Computed values

Compound, Symmetry, System, Functional, Remark, Result, measured
Ta4VC5, I4/mmm, -, PET-OMAD-S (machine-learned potential), -, elastic constant C44 121.1 GPa, -
KCu4As2, R-3m, (0001)-plane biaxial strain: +3%, DFT (PBEsol), -, calculated VBM–CBM gap 0.00 eV, -
La2ScIn9, P-3m1, -, PET-OMAD-S (machine-learned potential), -, heat of formation -0.43 eV atom⁻¹, -
ordered Ga0.8Al0.2P, I-4, -, GFN1-xTB (tight binding), -, G_H 37.26 GPa; VRH Young's modulus 94.79 GPa; elastic constant C11 111.8 GPa; elastic constant C12 44.22 GPa; elastic constant C13 51.94 GPa; elastic constant C33 104.0 GPa, -
Zn2GeSe3, P3m1, -, DFT (LDA), -, average volume per atom 24.2 Å3/atom, -
Sr3SnI8, P3m1, -, rev-vdW-DF2, -, calculated direct band gap 2.056 eV, -
Al2PAs, R3m, +1.2% biaxial strain in the (0001) plane, DFT (PBEsol), -, strain perpendicular to the (0001) plane -0.646 %, -
hexagonal diamond Si, P63/mmc, "+1% biaxial strain in (10-10), no Poisson relaxation", PET-OMAD-S (machine-learned potential), without LO-TO splitting, ω_max(Γ) 490 1/cm, "unstrained Si (4-layer polytype, P63/mmc): highest zone-centre phonon = 516 cm⁻¹ (powder, Raman at room temperature)"
ordered HgS0.2Te0.8, R3m, -, DFT (r2SCAN), -, heat of formation -0.17 eV atom⁻¹, -
ordered MgS0.5Se0.5, P3m1, -, PET-OMat-S (machine-learned potential), -, G_H 16.39 GPa; VRH Young's modulus 44.25 GPa; elastic constant C11 74.15 GPa; elastic constant C12 42.93 GPa; elastic constant C13 34.23 GPa; elastic constant C33 72.82 GPa, -
ordered Sn0.125Si0.875C, Cm, uniaxially strained by -3% along [001], GFN1-xTB (tight binding), -, orientationally averaged effective hole mass (harmonic average) 1.262 mₑ, -
Nb3V2CN4, Amm2, -, PET-MAD-S 1.6 (machine-learned potential), -, lowest optical phonon frequency at Γ (imaginary shown as negative) 107.9 1/cm, -